Computed values

MgZnO2 [C2], +0.75% uniaxial strain along [010]
functional: GGA-PBEsol
lattice constant a: 4.559 Å
lattice constant b: 13.71 Å
lattice constant c: 4.559 Å
density: 4.255 g/cm³
mean distance to the nearest neighbour: 1.970 Å
shortest distance from Mg to its first shell of neighbours: 1.965 Å

CaH12O6I2 [P321]
functional: SevenNet-l3i5 (machine-learned potential)
elastic constant C44: 8.25 GPa
Poisson's ratio (Hill average): 0.286
longitudinal speed of sound in a polycrystal: 3.226 km/s
transverse speed of sound in a polycrystal: 1.767 km/s
elastic Debye temperature: 252.0 K

Ge3Sn [P21/m], +0.8% biaxial strain in the (001) plane
functional: GGA-PBEsol
density of states within about 0.2 eV of the Fermi level: 0.140 states/eV per atom
energy relative to the unstrained cell: 1.053 meV/atom
mean in-plane stress, positive in tension: 0.899 GPa

LaYLu2O6 [R32, #155]
functional: GGA-PBE
volume: 14.4 Å³/atom

GaPO4 [I-4, #82]
functional: r²SCAN
computed smallest direct gap: 5.838 eV
observed: GaPO4 (P3121): band gap = 7.1 eV

Ga3NPAs [P3m1, #156]
functional: PET-MAD-S 1.6 (machine-learned potential)
lowest optical phonon at the zone centre (negative if imaginary): 67.55 cm⁻¹

rock-salt BaO [Fm-3m]
functional: GGA-PBE
volume: 21.8 Å³/atom

Ti2V2AlN3 [P63mc], at 12 GPa
functional: PET-OMAD-S (machine-learned potential)
volume: 9.9 Å³/atom

anti-CdCl2-type Cs2O, (0001) in-plane biaxial strain of +1%
functional: HSE
computed smallest direct gap: 2.528 eV
observed: unstrained Cs2O (R-3m): smallest direct gap = 2.2 eV (powder, 4.2 K, optical absorption)

MnFe4Co3 [Pm, #6], -1.5% strain along [001], no Poisson relaxation
functional: GGA-PBE
magnetic moment: 2.15 μB/atom

CaSn [Cmcm, #63]
functional: GGA-PBE
formation energy: -0.65 eV/atom
observed: formation enthalpy = -38 kcal/mol (298 K)

Zn2BTaAs4 [I-4]
functional: PET-MAD-S 1.6 (machine-learned potential)
elastic constant C44: 36.94 GPa

Li5AsO [F-43m, #216]
functional: r²SCAN
computed smallest direct gap: 0.898 eV

Y2PCl3 [P4/mmm, #123], (100) in-plane biaxial strain of -4.5%
functional: PET-MAD-S 1.6 (machine-learned potential)
volume: 24.9 Å³/atom

PbSi3C2Ge2 [P3m1], at 4 GPa
functional: r²SCAN
remark: doubtful: the k-mesh, or the interpolation on it, may be too coarse
density of states within about 0.2 eV of the Fermi level: 0.159 states/eV per atom

Li2TaNbO6 [R-3], -3.6% uniaxial strain along [0001]
functional: GGA-PBEsol
lattice constant a: 5.228 Å
lattice constant c: 13.23 Å
density: 6.103 g/cm³
mean distance to the nearest neighbour: 1.977 Å
shortest distance from Ta to its first shell of neighbours: 1.976 Å
longest distance from Ta to its first shell of neighbours: 1.976 Å

Sn2MgO3 [P4/nmm, #129], (001) in-plane biaxial strain of -0.75%
functional: rev-vdW-DF2
lattice constant a: 3.886 Å
lattice constant c: 13.89 Å
density: 4.903 g/cm³
mean distance to the nearest neighbour: 2.156 Å
shortest distance from Mg to its first shell of neighbours: 1.954 Å
longest distance from Mg to its first shell of neighbours: 1.954 Å

alpha-CaF2, uniaxial strain ε = -1.5% along [110]
functional: PBE+D3(BJ)
lowest optical phonon at the zone centre (negative if imaginary): 239.4 cm⁻¹

Sc2Mo4Al3C3 [Cmcm], -0.8% biaxial strain in the (001) plane
functional: SevenNet-0 (machine-learned potential)
volume: 14.3 Å³/atom

monoclinic Cu6Sn5, (001) in-plane biaxial strain of +3%
functional: DFT-LDA
density of states within about 0.4 eV of the Fermi level: 0.336 states/eV per atom
energy relative to the unstrained cell: 16.43 meV/atom
mean in-plane stress, positive in tension: 4.882 GPa

Ag4TiS4 [I-42m, #121]
functional: GGA-PBEsol
volume: 21.0 Å³/atom

Sr2TiNbO6 [P4/mmm, #123]
functional: SevenNet-l3i5 (machine-learned potential)
lowest optical phonon at the zone centre (negative if imaginary): 74.80 cm⁻¹

Zn4SSe2Te [C2/m, #12]
functional: RPBE
remark: doubtful: it includes the strain energy of another functional's geometry
formation energy: -0.40 eV/atom

CuCrNI [R3m, #160], at 2 gigapascals
functional: DFT-LDA
remark: not the ground state
density of states within about 0.2 eV of the Fermi level: 0.546 states/eV per atom
mean Fermi velocity: 2.492 10⁵ m/s
spin polarisation near the Fermi level: 62.14 %
largest spin moment on one atom: 3.220 μB